Task: estimate the HSE result for NaYRuH6 in F-43m.
Answer: computed lowest direct bandgap 3.998 eV

Q: What does r2SCANh+SOC give for NbAs2 in #12 (+1% biaxial strain in the (001) plane) (remark: doubtful)?
A: The computed band gap is 0.15 eV.
When unstrained NbAs2 (C2/m) is measured, the band gap is 0 eV (a metal, no gap).

Q: What does GGA-PBEsol give for Pd2InMg in Fm-3m?
A: The total EPC strength λ is 0.327 and the conduction-electron mean free path at 300 K is 16.27 nm.

Task: estimate the r²SCAN result for TiCu2Al in Fm-3m (+1.6% biaxial strain in the (001) plane) (remark: without LO-TO splitting).
Answer: highest-frequency Γ mode without LO–TO splitting 309 cm⁻¹

Task: estimate the PBE0-1/3 result for In4Al2NSbAs4 in #6 (+1.5% uniaxial strain along [100]).
Answer: cell volume per atom 24.8 A^3/atom

Q: What does B1WC give for PbSc2SnO6 in #146?
A: The computed band gap is 3.48 eV.

Task: estimate the r²SCAN result for Mg4InGaSb2N8 in Pm.
Answer: lowest optical phonon frequency at Γ (imaginary shown as negative) 97.38 cm⁻¹, ε∞ (isotropic average) 5.318 and long-wavelength refractive index n∞ averaged over polarisation directions 2.306

Q: What does HSE06+BSE give for tetragonal ZrO2 (-1% uniaxial strain along [001])?
A: The refractive index n at 589 nm with electron-hole interaction is 2.339.
As measured, ZrO2 (tetragonal, P42/nmc) has a refractive index of 2.05 (film, visible region, approximate).

Q: What does HISS give for cubic perovskite KZnF3?
A: The computed band gap is 7.41 eV.

Task: estimate the rVV10 result for HfTeSe in #12 (at 2 GPa).
Answer: density of electronic states g(E) within roughly 0.2 eV on either side of the Fermi level 0.146 states/eV per atom

Task: estimate the PET-OMat-S (machine-learned potential) result for Ta2PtGa3 in R-3m.
Answer: arithmetic mean of the Voigt and Reuss shear moduli 79.99 GPa, Young's modulus (Voigt–Reuss–Hill average) 208.2 GPa, stiffness matrix element C11 267.6 GPa, stiffness matrix element C12 109.7 GPa, stiffness matrix element C13 125.1 GPa and stiffness matrix element C33 325.0 GPa

Task: estimate the r2SCAN+D3(BJ) result for CsMg4PAs2 in P4/mmm (at 3 GPa).
Answer: low-frequency dielectric constant 10.6